Calculated properties

1. α-quartz silicon(IV) oxide: HSE03 calculated smallest direct gap 7.672 eV; vs measured: SiO2 (P42/mnm): optical gap 8.75 eV (single crystal, 290 K, optical absorption threshold)
2. Zr₃S₂Se₄ (C2/m, no. 12): hybrid DFT (HSE06) calculated smallest direct gap 1.719 eV
3. MgSnO₃ (magnesium metastannate) (C2/m, no. 12): DFT (PBEsol) calculated smallest direct gap 1.676 eV
4. rhombohedral sodium metaniobate (R3c, no. 161), +1.5% uniaxial deformation along [0001]: HSE06@PBE calculated smallest direct gap 4.774 eV; vs measured: unstrained NaNbO3 (Pbcm): smallest direct gap 4.45 eV (295 K, spectroscopic ellipsometry)
5. hexagonal tungsten silicide, +1% (112̄0) biaxial strain: DFT (r2SCAN) calculated smallest direct gap 0.782 eV
6. 3C-carborundum, +3% uniaxial deformation along [110]: GW (G0W0@PBE) calculated smallest direct gap 5.337 eV; vs measured: unstrained SiC (cubic, F-43m): smallest direct gap 6.0 eV (300 K)
7. AlN (aluminium nitride), +1% (0001) biaxial strain: GW (G0W0@LDA) calculated smallest direct gap 5.431 eV; vs measured: unstrained AlN (wurtzite, P63mc): band gap 6.2 eV (298 K)
8. InSbSeTe2 (R3m): rev-vdW-DF2 (remark: doubtful: the gap is so narrow that the bands may be crossed or inverted) calculated smallest direct gap 0.148 eV
9. YLuSi2O7 (C2), -1.5% biaxial strain in the (001) plane: PBE0@PBE calculated smallest direct gap 7.558 eV
10. Na₂Be₃S₄ (P6̄m2, no. 187), +1.2% (0001) biaxial strain: rSCAN calculated smallest direct gap 2.827 eV
11. ordered Rb₀.₅Na₀.₅HO (Pm, no. 6), -2% uniaxial deformation along [001]: GW (G0W0@PBE) calculated smallest direct gap 5.265 eV
12. ordered Cd₀.₅Zn₀.₅Te (P3m1, no. 156): HSE06@PBE calculated smallest direct gap 1.602 eV